First-principles data

Within r2SCAN+rVV10, Mn₂NiAl [P4/mmm] (remark: the magnetic order is undecided) is found to have a largest atomic moment of 3.69 μB, a magnetisation of 0.54 T, a size of the spin polarisation at Fermi level of 18 % and a lead of parallel spins over the best other order of -93 meV per magnetic atom.

Experimentally, K2IrCl6 (Fm-3m) has an ordered moment of 0.8 μB (for Ir). Within r2SCAN+rVV10, antifluorite K₂IrCl₆ is found to have a largest atomic moment of 0.52 μB, a magnetisation of 0.05 T, a size of the spin polarisation at Fermi level of 100 % and a lead of parallel spins over the best other order of 23 meV per magnetic atom.

NiSiF6 [R-3] was studied in r2SCAN+U, where its largest atomic moment equals 1.78 μB, its magnetisation equals 0.27 T and its lead of parallel spins over the best other order equals 0.0 meV per magnetic atom.

In experiments on FeBO3 (R-3c), the ordered moment is 4.7 μB (for Fe, at 77 K) and the saturation magnetisation is 0.0115 T (300 K, weak net magnetisation of antiferromagnet). FeBO₃ [Pnma] was studied in r2SCAN+U, where its largest atomic moment equals 4.02 μB, its magnetisation equals 0.00 T and its lead of parallel spins over the best other order equals -116 meV per magnetic atom.

Within r2SCAN meta-GGA, Mg₂FeSb₂ [I4̄2d] is found to have a largest atomic moment of 3.23 μB, a magnetisation of 0.00 T and a lead of parallel spins over the best other order of -111 meV per magnetic atom.

Within DFT (PBE), Gd₂MnCl [P3m1] is found to have a largest atomic moment of 7.41 μB, a magnetisation of 0.83 T, a size of the spin polarisation at Fermi level of 7 % and a lead of parallel spins over the best other order of -1 meV per magnetic atom.

Within r2SCAN+U, K₃NiSiO₅ [P1] (remark: the magnetic order is undecided) is found to have a largest atomic moment of 0.81 μB, a magnetisation of 0.07 T and a lead of parallel spins over the best other order of 0.0 meV per magnetic atom.

Within r2SCAN meta-GGA, Fe2Ga2GeN5 [P1] is found to have a largest atomic moment of 3.39 μB, a magnetisation of 0.00 T and a lead of parallel spins over the best other order of -200.4 meV per magnetic atom.